{"compound": "AgTeSe", "space_group": "R3m, no. 160", "method": "r²SCAN+rVV10", "elastic shear modulus [GPa]": 9.5, "Young's modulus [GPa]": 27.0, "negative ratio of transverse to axial strain": 0.42, "theoretical density [g/cm³]": 6.38, "incompressibility K [GPa]": 50.4, "universal elastic anisotropy index": 1.5}
{"compound": "SrMg2InGe", "space_group": "I4mm", "method": "r2SCAN", "elastic shear modulus [GPa]": 34.4, "Young's modulus [GPa]": 82.2, "negative ratio of transverse to axial strain": 0.20, "theoretical density [g/cm³]": 4.21, "incompressibility K [GPa]": 45.0, "universal elastic anisotropy index": 0.10}
{"compound": "Ca2MgScSe4", "space_group": "P2/m", "method": "r2SCAN", "elastic shear modulus [GPa]": 40.9, "Young's modulus [GPa]": 101, "negative ratio of transverse to axial strain": 0.23, "theoretical density [g/cm³]": 4.20, "incompressibility K [GPa]": 62.8, "universal elastic anisotropy index": 0.31}
{"compound": "TaNTe", "space_group": "R3̄m, no. 166", "method": "r²SCAN+rVV10", "elastic shear modulus [GPa]": 28.4, "Young's modulus [GPa]": 74.3, "negative ratio of transverse to axial strain": 0.31, "theoretical density [g/cm³]": 9.54, "incompressibility K [GPa]": 47.2, "universal elastic anisotropy index": 4.7}
{"compound": "FeRh2Se4", "space_group": "C2/m", "method": "r2SCAN", "elastic shear modulus [GPa]": 36.9, "Young's modulus [GPa]": 95.9, "negative ratio of transverse to axial strain": 0.30, "theoretical density [g/cm³]": 7.18, "incompressibility K [GPa]": 76.4, "universal elastic anisotropy index": 0.96}
{"compound": "CdO", "space_group": "P6₃/m, no. 176", "experiment": "CdO (Fm-3m): bulk modulus = 147 GPa (powder, high-pressure X-ray diffraction); CdO (rock-salt, Fm-3m): density = 8.15 g/cm³", "method": "r2SCAN", "elastic shear modulus [GPa]": 12.0, "Young's modulus [GPa]": 34.2, "negative ratio of transverse to axial strain": 0.43, "theoretical density [g/cm³]": 5.42, "incompressibility K [GPa]": 81.1, "universal elastic anisotropy index": 0.19}
{"compound": "YGaSi", "space_group": "Imma, no. 74", "method": "r2SCAN", "elastic shear modulus [GPa]": 60.0, "Young's modulus [GPa]": 147, "negative ratio of transverse to axial strain": 0.23, "theoretical density [g/cm³]": 5.22, "incompressibility K [GPa]": 86.6, "universal elastic anisotropy index": 0.27}
{"compound": "La₁₂Fe₆Sn", "space_group": "Im3̄, no. 204", "method": "r2SCAN", "elastic shear modulus [GPa]": 13.8, "Young's modulus [GPa]": 36.7, "negative ratio of transverse to axial strain": 0.33, "theoretical density [g/cm³]": 6.41, "incompressibility K [GPa]": 37.0, "universal elastic anisotropy index": 0.03}